Simulation summary

Crystal, Space group, Case, Theory, Remark, Result, observed
cobalt nickel germanide CoNiGe4, R-3m, -, LDA, -, ρ_calc 7.828 g/cm^3; average nearest-neighbor distance 2.397 angstrom; lattice parameter a 3.940 angstrom; lattice constant c 19.32 angstrom; average distance from the Ge site to the atoms in its nearest-neighbour shell 2.566 angstrom, -
AlBN2, Pmmn, -, rev-vdW-DF2, -, longest B–X distance (X = first-shell neighbor) 1.544 angstrom, -
ordered W0.25Mo0.75S2, Pm, -, PET-OMat-S (machine-learned potential), doubtful: it includes the strain energy of another functional's geometry, heat of formation -0.7 eV/atom, -
Sc2AlInN4, Pmm2, -, PET-OMat-S (machine-learned potential), -, atomic volume 11 Å3/atom, -
Mg10TlGa, C2, -4.5% biaxial strain in the (001) plane, PBE, -, electronic DOS in a window of about ±0.4 eV centered on the Fermi energy 0.386 states/eV per atom; average in-plane stress (σ_xx + σ_yy)/2 (tensile > 0) -2.290 GPa, -
Cu3PSb, Pmm2, -, PBE, -, Voigt–Reuss–Hill shear modulus 24.62 GPa; Young's modulus (Voigt–Reuss–Hill average) 66.82 GPa, -
ordered In0.5Al0.5Sb, P3m1, "biaxial ε_∥ = -1%, (0001) plane", RPBE, -, strain energy E_s 2.054 meV atom⁻¹; average in-plane stress (σ_xx + σ_yy)/2 (tensile > 0) -0.966 GPa, -
PtNiGe2, Pmn21, +1% uniaxial strain along [001], PBE, -, lattice parameter a 3.638 angstrom; lattice parameter b 5.561 angstrom; lattice constant c 6.124 angstrom; ρ_calc 10.70 g/cm^3; average nearest-neighbor distance 2.453 angstrom; distance from germanium to the closest atom in its first coordination shell 2.439 angstrom, -
titanium dioxide(B), C2/m, -, r2SCAN0, -, computed band-gap energy 5.6 eV, "band gap = 3.0 eV (TiO2 (B), n-type)"
Pt2Ge, P63/mmc, at 3 GPa, optB86b-vdW, -, electronic DOS in a window of about ±0.2 eV centered on the Fermi energy 0.560 states/eV per atom, -
lead tin titanium oxide Pb3SnTi2O9, P4mm, -, LAK, doubtful: it includes the strain energy of another functional's geometry, heat of formation -2.3 eV/atom, -
ordered Cd0.75Zn0.25Te0.5Se0.5, Amm2, uniaxial strain ∥ [001]: -2.4%, PBEsol, -, conduction-band effective mass 0.05 m₀, -
wurtzite indium arsenide, P6_3mc, -, PBEsol, doubtful, Voigt–Reuss–Hill shear modulus 23.40 GPa; Young's modulus (Voigt–Reuss–Hill average) 61.52 GPa; elastic modulus C11 87.93 GPa; elastic modulus C12 46.13 GPa; elastic modulus C13 30.43 GPa; elastic modulus C33 108.4 GPa, "InAs (F-43m): shear modulus = 28 GPa, Young's modulus = 74 GPa"
TaNbRu6, P4/mmm, +0.75% uniaxial strain along [100], PET-OMat-S (machine-learned potential), -, strain energy E_s 0.487 meV atom⁻¹; applied uniaxial stress (σ > 0 for tension) 1.432 GPa, -
Lu4CoSn8, Pmm2, -, PBEsol, -, atomic volume 23 Å3/atom, -
ordered CrSe0.5Te0.5, Amm2, -, RPBE, -, computed band-gap energy 0.0 eV, -
2H-copper indium oxide, P6_3/mmc, -, PBE0, -, computed smallest direct gap 3.081 eV, -
ordered In0.25Ga0.75Se, Cm, "biaxial ε_∥ = -0.8%, (100) plane", optB88-vdW, -, computed smallest direct gap 0.806 eV, -
ordered Ga1.5Al0.5O3, Cm, -, HSE06@PBE, -, computed smallest direct gap 4.649 eV, "Ga1.5Al0.5O3 (alloy, monoclinic beta, C2/m): band gap = 5.15 eV (film, XPS energy loss onset)"
intermetallic AuBi4, Ccce, -, LDA (VWN), doubtful, electronic DOS in a window of about ±0.2 eV centered on the Fermi energy 0.376 states/eV per atom, -
ordered Ba0.5Sr0.5MnO3, P-6m2, uniaxial strain ∥ [1-100]: +1.2%, r2SCAN, not the ground state, conduction-band effective mass 0.95 m₀, -
Au8O3S, P-42m, -, PBEsol0, -, computed band-gap energy 2.3 eV, -
yttrium zirconium chloride YZrCl2, -, sheet, PET-MAD-S 1.6 (machine-learned potential), -, minimum optical phonon frequency ω_min at the Γ point (imaginary modes negative) 69.28 cm^-1, -
intermetallic Pr3Ni6Ga2, Im-3m, -, PBE, -, lattice parameter a 9.086 angstrom, a = 9.046 Å (Ce3Ni6Si2 type)